BiSb$_{3}$Se$_{3}$Te$_{3}$ (space group No. 160), pressure: 6 GPa
functional: r2SCAN+D3(BJ)
relative volume change: -11.19 %

Mg4SeTe3 (space group P-6m2)
functional: AM05
theoretical band gap E$_{g}$: 0.98 eV

ZrTiV$_{4}$Si$_{12}$ (space group No. 3)
functional: vdW-DF-cx
E$_{f}$: -0.53 eV atom⁻¹

CsPt$_{2}$Se$_{3}$ (space group No. 166)
functional: BLYP
E$_{f}$: -0.71 eV atom⁻¹

LaTiO2Te (space group P4/mmm)
functional: DFT-PBE
remark: doubtful
magnetization M: 0.03 μB/atom

MgCu$_{3}$S$_{2}$Se$_{2}$ (space group No. 156)
functional: PET-MAD-S 1.6 (machine-learned potential)
Voigt–Reuss–Hill shear modulus: 17.39 GPa
Young's modulus (Voigt–Reuss–Hill average): 48.36 GPa
elastic stiffness constant C$_{11}$: 98.80 GPa
elastic stiffness constant C$_{12}$: 63.05 GPa
elastic stiffness constant C$_{13}$: 57.53 GPa
elastic stiffness constant C$_{33}$: 108.0 GPa

2H-stannic sulfide (space group No. 164)
functional: DFT (LDA)
average volume per atom: 21.7 Å3/atom

LaBiS$_{3}$ (space group No. 156), constrained to the LaYS$_{3}$ lattice
functional: DFT-PBE
remark: doubtful
static dielectric constant: 30.0

W3Mo5N8 (space group Cm), -1% biaxial strain in the (001) plane
functional: DFT-r2SCAN
density of states N(E) averaged over approximately E$_{F}$ ± 0.4 eV: 0.362 states/eV per atom
E$_{strained}$ − E$_{unstrained}$: 3.898 meV/atom
mean in-plane stress (negative in compression): -6.125 GPa

SnSi4Ge5 (space group I-4m2), +1.5% biaxial strain in the (001) plane
functional: DFT-PBE
E$_{strained}$ − E$_{unstrained}$: 3.868 meV/atom
mean in-plane stress (negative in compression): 1.801 GPa

IrCo2 (space group C2/c), -2.25% biaxial strain in the (001) plane
functional: DFT-PBE
unit-cell parameter a: 7.589 Å
cell parameter along the b axis: 4.412 Å
c lattice constant: 4.934 Å
mass density: 14.55 g/cm3
⟨d$_{NN}$⟩: 2.515 Å
shortest bond length from Co to its first coordination sphere: 2.514 Å

ordered Sn$_{0.5}$Si$_{0.5}$O$_{2}$ (space group No. 5), -1% axial strain in the [001] direction
functional: HSE06@PBE
theoretical lowest direct band-gap energy E$_{dir}$: 4.682 eV

ZrTaSi$_{2}$ (space group No. 71)
functional: DFT-PBE
remark: doubtful: it includes the strain energy of another functional's geometry
E$_{f}$: -0.37 eV atom⁻¹

AuSbS$_{2}$ (space group No. 12), pressure: 1 GPa
functional: PBE+D3(BJ)
electronic density of states at the Fermi level N(E$_{F}$): 0.232 states/eV per atom

Pb$_{3}$Zr$_{2}$O$_{7}$ (space group No. 139)
functional: MACE-MPA-0 (machine-learned potential)
remark: without LO-TO splitting
highest phonon wavenumber at q = 0 (without LO–TO splitting): 695 cm-1

CsCl-type MgAg, pressure: 4 GPa
functional: r2SCAN+rVV10
density of states N(E) averaged over approximately E$_{F}$ ± 0.2 eV: 0.253 states/eV per atom
average electron speed at the Fermi level: 13.93 10⁵ m/s

antiperovskite Sr3PbO (space group Pm-3m)
functional: CHGNet 0.3.0 (machine-learned potential)
Voigt–Reuss–Hill shear modulus: 16.32 GPa
Young's modulus (Voigt–Reuss–Hill average): 44.25 GPa
elastic stiffness constant C$_{11}$: 76.95 GPa
elastic stiffness constant C$_{12}$: 38.10 GPa
elastic stiffness constant C$_{44}$: 14.53 GPa
Hill-averaged Poisson ratio: 0.355

gray selenium (Se), ε$_{biax}$ = -0.8% in the (10$\bar{1}$0) plane
functional: PET-OMat-S+D3(BJ) (machine-learned potential)
average volume per atom: 25.2 Å3/atom
experimental value: unstrained Se (P3121): volume 26.10 Å³/atom (diffraction)

B1 manganous oxide
functional: DFT-PBEsol
remark: not the ground state
unit-cell parameter a: 4.342 Å
mass density: 5.756 g/cm3
⟨d$_{NN}$⟩: 2.171 Å
experimental value: a = 4.435 Å (face-centred cubic), density 5.39 g/cm³ (single crystal, 298 K)

CoNi$_{3}$Al$_{4}$ (space group No. 166)
functional: DFT-PBEsol
unit-cell parameter a: 4.034 Å
c lattice constant: 19.80 Å
mass density: 6.122 g/cm3
⟨d$_{NN}$⟩: 2.456 Å
shortest bond length from Co to its first coordination sphere: 2.468 Å
longest Co bond length in the first coordination shell: 2.469 Å

NaCsI₂ (space group P-3m1), using the CsInI₂ cell parameters
functional: GW (G0W0 from PBE)
theoretical band gap E$_{g}$: 5.30 eV

W4S3Se5 (space group P3m1), +2% biaxial strain in the (0001) plane, other dimensions held
functional: PBE+D3(BJ)
⟨d$_{NN}$⟩: 2.496 Å
shortest bond length from Se to its first coordination sphere: 2.537 Å
longest Se bond length in the first coordination shell: 2.545 Å

Rb$_{3}$NbO$_{8}$ (space group No. 121)
functional: DFT-PBE
remark: doubtful
hole effective mass (harmonic mean over directions): 4.591 mₑ

germanium(II) selenide, two-dimensional crystal, uniaxial ε = +2.4% along the shortest lattice translation
functional: WC
ionization potential (IP): 4.46 eV